Simulation summary

* Pb2HfNbO6 (P4/mmm, No. 123): MACE-MPA-0 (machine-learned potential) formation energy -2.38 eV/atom
* CoPt (Pm-3m, No. 221): RPBE (remark: doubtful: it includes the strain energy of another functional's geometry) formation energy 0.05 eV/atom [experimental value: CoPt (P4/mmm): formation enthalpy -26.8 kJ/mol (ordered)]
* ordered Ga0.625Al0.375As (P3m1, No. 156), P3m1 order with 38% unlike pairs: DFT-PBE formation energy -0.39 eV/atom
* Ti5S7Se3 (P3m1): r2SCAN+D3(BJ) (remark: doubtful: it includes the strain energy of another functional's geometry) formation energy -1.49 eV/atom
* HfTaSi2 (Cmmm, No. 65): PET-MAD-S 1.6 (machine-learned potential) formation energy -0.31 eV/atom
* ordered YSc1.5Al0.5N3 (Cm, No. 8): PET-OMAD-S (machine-learned potential) formation energy -1.75 eV/atom
* Hf2ZrSiO8 (Pmm2, No. 25): DFT (LDA) formation energy -3.45 eV/atom
* GdNi4Si2 (P42/mnm, No. 136): PBE+U formation energy -0.63 eV/atom
* D023 hafnium trialuminide: PET-OMat-S (machine-learned potential) formation energy -0.38 eV/atom [experimental value: formation enthalpy -148 kJ/mol (powder, 300 K, high-temperature direct drop calorimetry)]
* lithium orthoantimonate (Li3SbO4) (Pmn21, No. 31): DFT (LDA) (remark: doubtful: it includes the strain energy of another functional's geometry) formation energy -2.05 eV/atom
* titanium orthosilicate (TiSiO4) (F-43m, No. 216): DFT-PBE (remark: doubtful) formation energy -2.84 eV/atom
* InAl2P2As (P3m1, No. 156): DFT (LDA) formation energy -0.43 eV/atom
* RbNi2F5 (Imma, No. 74): PBE+U formation energy -2.41 eV/atom
* CsAgCrF6 (Imma, No. 74): PBE+U formation energy -2.57 eV/atom
* Gd2Rh12As7 (P-3, No. 147): PBE+U formation energy -0.68 eV/atom
* HfZrSe2Te2, sheet: WC (remark: doubtful: it includes the strain energy of another functional's geometry) formation energy -1.06 eV/atom